RPA@r2SCAN gives GeHfO3 in R3m a formation energy per atom of -2.63 eV per atom. HSE06 predicts that Fe6Sc2N in P4/mmm has a magnetization M of 1.40 μB/atom. r2SCAN gives NbC in P-6m2 a near-Fermi-level density of states (DOS, window half-width ≈ 0.4 eV) of 0.719 states/eV per atom. HSE06 gives UOTe in P4/nmm (remark: doubtful) a calculated band gap of 0.00 eV. Measurements on UOTe (P4/nmm) find a band gap of 0 eV (a metal, no gap).